Calculated properties

tetragonal AlBe₂CuTe₄ (space group I-42m, no. 121), temperature: 300, mass of: Cu, mass: 107.9 / Boltzmann equation in r2SCAN+rVV10, with Cu's mass set to 107.9 / off-diagonal share of the phonon thermal conductivity at room temperature from r2SCAN Boltzmann transport with one atomic species assigned a different mass: 0.46 % / r2SCAN BTE 4ph share of heat-carrying phonon scattering at room temperature with mass substitution on one element: 10.1 % / κ-weighted median phonon MFP at room temperature with mass substitution on one element (Boltzmann transport, r2SCAN meta-GGA): 204.7 nm / κ_L along a at room temperature (BTE, r2SCAN, one element's mass modified): 13.67 W/(m·K) / phonon thermal conductivity along the b axis at room temperature from r²SCAN Boltzmann transport calculations with the mass of one atomic species modified: 13.67 W/(m·K) / κ_ph ∥ c (300 K, phonon BTE, DFT-r2SCAN, modified mass for one element): 12.08 W/(m·K)
monoclinic BiCaLaO₆Sr (space group Pc, no. 7) / r2SCAN / phonon thermal conductivity κ_ph in the direction where it is highest, from the Boltzmann equation with r2SCAN at room temperature: 2.46 W/(m·K)
rhombohedral diantimony trisulfide (space group R-3m, no. 166) / rev-vdW-DF2 / calculated direct gap E_g^dir: 0.29 eV; vs lab value: Sb2S3 (Pnma): smallest direct gap 1.72 eV (single crystal, direct, optical absorption)
tetragonal Mn₃Ta₅ (space group P4/mmm, no. 123) / r2SCAN / net magnetization: 0.00 Bohr magnetons per atom
tetragonal BaNb₇O₉ (space group P4/mmm, no. 123) / r2SCAN / shear modulus μ: 131 GPa / Young's modulus of elasticity: 328 GPa
SmZnPO (space group R-3m) / HSE06 / ΔE_f: -1.98 eV per atom
monoclinic dilithium carbonate / r2SCAN / lattice thermal conductivity along the a axis at room temperature from the Boltzmann transport equation with r2SCAN: 7.85 W/(m·K) / κ_L along b at room temperature (r2SCAN, phonon BTE): 6.70 W/(m·K) / lattice thermal conductivity κ_L in the c direction at room temperature from the phonon BTE with the r2SCAN functional: 4.13 W/(m·K) / cutoff MFP giving half of the total lattice thermal conductivity at room temperature by the BTE with the r2SCAN meta-GGA: 28.9 nm / isotropic average of the lattice thermal conductivity tensor at room temperature without isotopic disorder (phonon Boltzmann equation, r2SCAN meta-GGA): 6.50 W/(m·K) / proportion of heat-carrying phonon scattering due to four-phonon interactions in an r2SCAN BTE calculation at room temperature: 36.6 %; vs lab value: thermal conductivity 1.463 W/(m K) (solid)
orthorhombic Ag₂GeHgO₄ (space group Fmm2, no. 42) / r2SCAN, with independent particles / extinction coefficient κ of the film at a wavelength of 248 nm: 0.67 / film RI at 248 nm: 2.11
Fe7Al12 (space group P-1) / r2SCAN / largest atomic magnetic moment: 2.40 μ_B / spontaneous magnetization: 0.00 T / unsigned degree of spin polarisation at E_F: 0.00 % / energy gain of the FM state over the most stable alternative spin configuration: -7 meV per magnetic atom
tetragonal AsBaCdF(201) slab (space group P4/nmm, no. 129) / r2SCAN+rVV10 / surface energy γ: 0.82 J/m^2
monoclinic SbSeTe (space group C2/m, no. 12) / r2SCAN+rVV10 / net magnetization: 0.00 Bohr magnetons per atom
monoclinic digallium trisulfide / HSE06 / calculated band gap E_g: 2.95 eV; vs lab value: band gap 2.8 eV
tetragonal Co₃Ga₁₆Gd₄ (space group P4/mmm, no. 123) / r2SCAN / shear modulus μ: 66 GPa / Young's modulus of elasticity: 161 GPa
orthorhombic Ge₄Nb₅ (space group Pnma, no. 62) / PBEsol / ρ: 8.49 g/cm3 / signed distance to the hull of all other phases (positive above): 49 meV atom⁻¹ / density of states at the Fermi level: 0.59 per eV per atom
orthorhombic B₆HfTa₄ (space group Cmmm, no. 65) / r2SCAN / cell volume per atom: 10.8 Å^3/atom
monoclinic GeIn₂N₄Zn (space group Pc, no. 7), temperature: 600, bands: hse06, carriers: holes, doping: 19 / derived from AMSET without the carriers' screening of phonons (r2SCAN's bands fitted to HSE06's, with spin-orbit coupling), and from the phonons' Boltzmann equation (r2SCAN) / peak p-type ZT at 600 K with the lattice thermal conductivity scaled from 300 K: 0.0408
monoclinic Al₂Fe₈Si (space group C2/m, no. 12) / Meep, on r2SCAN / dense L/S contrast of the mask: 97.8 % / reticle-induced offset in best focus between two pitches: 5.7 nm
Cd2TeS (space group R3m) / HSE06 / calculated direct gap E_g^dir: 0.88 eV
scheelite calcium wolframate / r2SCANh / ε_s: 10.1; vs lab value: static permittivity 10.7 (powder, microwave permittivity measurement)
orthorhombic S₂Sc₂Te(111) slab (space group Fddd, no. 70) / r2SCAN / surface energy γ: 0.49 J/m^2
tetragonal Fe₄Ti₅V(105) slab (space group P4/mmm, no. 123) / r2SCAN / work function Φ: 4.46 eV
orthorhombic Ir₅MgSc₆ (space group Immm, no. 71) / r2SCAN / cell volume per atom: 17.1 Å^3/atom
orthorhombic CoGeSm (space group Pnma, no. 62) / r2SCAN / cell volume per atom: 18.5 Å^3/atom
monoclinic In₂STe₂ (space group Cc, no. 9), temperature: 300 / r2SCAN+rVV10 / phonon thermal conductivity κ_ph in the direction where it is highest, from the Boltzmann equation with r2SCAN at room temperature: 2.92 W/(m·K) / isotropic average of the lattice thermal conductivity tensor at room temperature without isotopic disorder (phonon Boltzmann equation, r2SCAN meta-GGA): 2.22 W/(m·K) / proportion of heat-carrying phonon scattering due to four-phonon interactions in an r2SCAN BTE calculation at room temperature: 13.5 % / cutoff MFP giving half of the total lattice thermal conductivity at room temperature by the BTE with the r2SCAN meta-GGA: 53.2 nm / lattice thermal conductivity along the a axis at room temperature from the Boltzmann transport equation with r2SCAN: 2.63 W/(m·K) / κ_L along b at room temperature (r2SCAN, phonon BTE): 1.60 W/(m·K)